DFT results

Within HISS+SOC, the (001) surface of TlCO₂H in Pnna (8.7 Å film) is found to have a computed electronic band gap of 4.41 eV. Measurements on YVO3 (Pnma) find an ordered moment of 1.72 μB (low-temperature perovskite phase (below 75 K), single crystal, for V, neutron diffraction magnetic refinement). YVO3 in Pnma was studied in DFT (PBEsol), where its electronic density of states near the Fermi level (within about 0.4 eV) equals 0.476 states/eV per atom, its spin polarisation in the vicinity of the Fermi level equals 97.12 % and its largest single-site spin moment (m_max) equals 1.537 Bohr magnetons.